Simulation summary

With rVV10, we obtain for a 2D sheet of VSn₃SSe₇ (Pm) (layer count 1) a cleavage energy of 0.38 J/m².

Calculations on intermetallic Sr₄IrPd (001) (C2/c) (slab thickness = 6.4 Å) with r2SCAN+SOC yield a computed band gap of 0.00 eV.

With PET-MAD-S 1.6 (machine-learned potential), we obtain for a Pb dopant on a Pt site (site 2 of 2) in intermetallic Pt₂Cu₄Al₉ (R3) (1/4 substitution) a substitution energy of 6.03 eV.

Calculations on a Zr dopant on a Ti site in intermetallic Hf₃TiAl₈ (R3m) (1/4 substitution) with HISS yield a density of states within about 0.4 eV of the Fermi level of 0.229 states/eV per atom.

Calculations on intermetallic Sc₂NiGa (110) (P4/mmm) (slab thickness = 4.5 Å) with HISS yield a density of states within about 0.2 eV of the Fermi level of 0.826 states/eV per atom.

With HSE06, we obtain for intermetallic La₄In₃ (R3̄) a density of states within about 0.4 eV of the Fermi level of 0.773 states/eV per atom.

Calculations on a Ge dopant on an O site in delafossite ScCuO₂ (R3̄m) (1/14 substitution) with r2SCANh yield a computed widest gap near the Fermi level of 1.396 eV and a computed gap between filled and empty levels of 0.486 eV. As measured, undoped ScCuO2 (3-layer polytype, R-3m) has an optical gap of 3.88 eV (powder, UV-vis absorption spectra).

With PBEsol, we obtain for AgSnSiAs₃ (P1) a density of 5.414 g/cm³, a mean distance to the nearest neighbour of 2.425 Å, a lattice constant a of 7.053 Å, a lattice constant b of 7.067 Å, a lattice constant c of 7.145 Å and a mean distance from Sn to its 4 nearest neighbours of 2.648 Å.

Calculations on lanthanum iridium phosphide (La₃Ir₄P₄) (Immm) with r²SCAN yield a density of states within about 0.4 eV of the Fermi level of 0.353 states/eV per atom.

Calculations on a vanadium dopant on a W site in calcium tungsten oxide (CaWO₄) (C2/c) (1/4 substitution) with r²SCAN (remark: doubtful) yield a substitution energy of 1.89 eV.

With PET-OMat-S (machine-learned potential), we obtain for an Au dopant on a Cu site in intermetallic Ni₂CuAl₃ (P4/mmm) (1/4 substitution) a substitution energy of -0.02 eV.

Calculations on the (001) surface of Mg2Au3Ag4 (C2/m) (8.1 Å film) with PBEsol yield a work function of 4.76 eV.

Calculations on intermetallic Ti₄TaAl₅ (110) (P2/m) (slab thickness = 7.7 Å) with HSE06 (remark: doubtful: it includes the strain energy of another functional's geometry) yield a surface energy of 2.24 J/m².

With BLYP, we obtain for Ge substituting for In in ZnIn2 (Fm-3m) (1 in 16) (remark: doubtful: it includes the strain energy of another functional's geometry) a substitution energy of 0.46 eV.

Calculations on a W dopant on a Ti site (site 3 of 3) in intermetallic Ti₅RhPd₄ (P4/mmm) (1/20 substitution) with r2SCAN+SOC yield a density of states within about 0.4 eV of the Fermi level of 1.095 states/eV per atom.

Calculations on a neutral vanadium interstitial in VSiC₂ (P3m1) (48-atom supercell, referenced to the pure elements) with optB86b-vdW (remark: doubtful: it includes the strain energy of another functional's geometry) yield a formation energy of 0.41 eV.

Calculations on a neutral Ga-on-Y antisite (next to 1 Ga, 12 Ni and 3 Y) in Y3Ni8Ga (Cm) (36-atom cell) with HISS yield a density of states within about 0.4 eV of the Fermi level of 0.465 states/eV per atom.

With HSE06, we obtain for Fe2HfF8 (I-42m) a volume of 11.9 Å³ per atom.

With PBEsol, we obtain for AuSnSbTe3 (P21/m) a lattice constant a of 8.316 Å, a lattice constant b of 4.284 Å, a lattice constant c of 9.899 Å, a density of 7.850 g/cm³, a mean distance to the nearest neighbour of 2.889 Å and a β of the conventional cell of 100.3 °.

With PBEsol+DMFT, we obtain for a Ni dopant on a P site in Zn₂PN₃ (Cmc2₁) (Ni doping level: 12.5%) a largest lasting moment of a d shell in the paramagnet of 0.562 μB and a largest instantaneous moment of a d shell of 1.282 μB.

Calculations on intermetallic NbW (Amm2) with HSE12s yield a computed band gap of 0.00 eV.

Calculations on the (010) surface plane of rubidium strontium tin selenide (Rb₂SrSn₂Se₄) (C2/m) (slab thickness = 8.4 Å) with PBEsol yield a surface energy of 0.33 J/m².

Calculations on the (110) surface plane of titanium rhodium arsenide (TiRhAs) (F4̄3m) (slab thickness = 10.3 Å) with N12-SX yield an electron affinity of 3.62 eV.

With r2SCAN+D3(BJ), we obtain for a Bi dopant on a Ti site in magnesium titanium tantalum oxide (MgTiTa₂O₈) (C2) (1/4 substitution) a net spin moment of the cell of 1 μB and a largest spin moment on one atom of 0.162 μB.